{"formula": "c-BN", "xc": "PBE+D3", "remark": "without LO-TO splitting", "ω_max(Γ) [cm⁻¹]": 1038, "observed": "highest zone-centre phonon = 1056 cm⁻¹ (zinc blende (cubic), Raman scattering)"}